Computed values

Calculations on monoclinic RbTi$_{2}$Cl$_{7}$ (P2$_{1}$/m) with HSE06 yield a largest absolute integrated magnetization in any Ti atomic sphere of 0.78 Bohr magnetons.
With HSE06, we obtain for NaMn3Br8 (C2/m) a largest absolute integrated magnetization in any Mn atomic sphere of 4.52 Bohr magnetons.
Calculations on Pb8MnSi6O21 (R-3c) with HSE06 yield a largest absolute integrated magnetization in any Mn atomic sphere of 4.32 Bohr magnetons.
Calculations on triclinic ZnVF$_{6}$ (P-1) with HSE06 yield a largest absolute integrated magnetization in any V atomic sphere of 0.78 Bohr magnetons.
Calculations on Co3Sb4O6F6 (R3) with HSE06 yield a largest absolute integrated magnetization in any Co atomic sphere of 2.64 Bohr magnetons.
Calculations on Cs2LiYbI6 (Fm-3m) with HSE06 yield a largest absolute integrated magnetization in any Yb atomic sphere of 0.96 Bohr magnetons.
Calculations on orthorhombic Na$_{2}$VBr$_{2}$Cl$_{2}$ (Cmmm) with HSE06 yield a largest absolute integrated magnetization in any V atomic sphere of 2.52 Bohr magnetons.
With HSE06, we obtain for orthorhombic FrTlCuF$_{6}$ (Imma) a largest absolute integrated magnetization in any Cu atomic sphere of 0.83 Bohr magnetons.
Calculations on monoclinic Cs$_{2}$Ce$_{3}$S$_{6}$ (C2/m) with HSE06 yield a largest absolute integrated magnetization in any Ce atomic sphere of 0.98 Bohr magnetons.
With HSE06, we obtain for cubic Tl$_{2}$CaNiF$_{6}$ (Fm-3m) a largest absolute integrated magnetization in any Ni atomic sphere of 1.77 Bohr magnetons.
Calculations on orthorhombic CsCuCrF$_{6}$ (Imma) with HSE06 yield a largest absolute integrated magnetization in any Cr atomic sphere of 2.41 Bohr magnetons and a largest absolute integrated magnetization in any Cu atomic sphere of 0.84 Bohr magnetons.
Calculations on monoclinic CaCo$_{3}$(P$_{2}$O$_{7}$)$_{2}$ (P2$_{1}$/c) with HSE06 yield a largest absolute integrated magnetization in any Co atomic sphere of 2.65 Bohr magnetons.
Calculations on Ag2GeF7 (C2/c) with HSE06 yield a largest absolute integrated magnetization in any F atomic sphere of 0.28 Bohr magnetons and a largest absolute integrated magnetization in any Ag atomic sphere of 0.28 Bohr magnetons.
With HSE06, we obtain for VP5O15 (P21/m) a largest absolute integrated magnetization in any V atomic sphere of 0.79 Bohr magnetons and a largest absolute integrated magnetization in any O atomic sphere of 0.38 Bohr magnetons.
With HSE06, we obtain for orthorhombic Ba$_{4}$GaIr$_{2}$O$_{10}$ (Cmc2$_{1}$) a largest absolute integrated magnetization in any Ir atomic sphere of 0.58 Bohr magnetons and a largest absolute integrated magnetization in any O atomic sphere of 0.13 Bohr magnetons.
With HSE06, we obtain for Ba3CrSn2O9 (C2/m) a largest absolute integrated magnetization in any Cr atomic sphere of 1.73 Bohr magnetons.
Calculations on rhombohedral MnCo$_{3}$Si$_{4}$ (R3) with HSE06 yield a largest absolute integrated magnetization in any Co atomic sphere of 1.09 Bohr magnetons and a largest absolute integrated magnetization in any Mn atomic sphere of 0.78 Bohr magnetons.
With HSE06, we obtain for orthorhombic SrTa$_{2}$F$_{11}$ (Ibam) a largest absolute integrated magnetization in any Ta atomic sphere of 0.20 Bohr magnetons.
Calculations on Ba4Sn3VO12 (I4/mmm) with HSE06 yield a largest absolute integrated magnetization in any V atomic sphere of 0.81 Bohr magnetons.
With HSE06, we obtain for K2NaMnO4 (Fddd) a largest absolute integrated magnetization in any Mn atomic sphere of 1.56 Bohr magnetons.
Calculations on HgTiI3 (P-6c2) with HSE06 yield a largest absolute integrated magnetization in any Ti atomic sphere of 0.87 Bohr magnetons.
With HSE06, we obtain for MnIBr (P21/c) a largest absolute integrated magnetization in any Mn atomic sphere of 4.56 Bohr magnetons.
Calculations on rhombohedral MgRh$_{3}$(SO$_{4}$)$_{6}$ (R3) with HSE06 yield a largest absolute integrated magnetization in any Rh atomic sphere of 0.50 Bohr magnetons.
With HSE06, we obtain for tetragonal BaCu$_{4}$TiO(PO$_{4}$)$_{4}$ (P4/nmm) a largest absolute integrated magnetization in any Cu atomic sphere of 0.77 Bohr magnetons. As measured, BaCu4TiO(PO4)4 (P4212) has an ordered moment of 0.8 μB (for Cu, on each Cu site, at 1.5 K, by neutron diffraction, on a powder).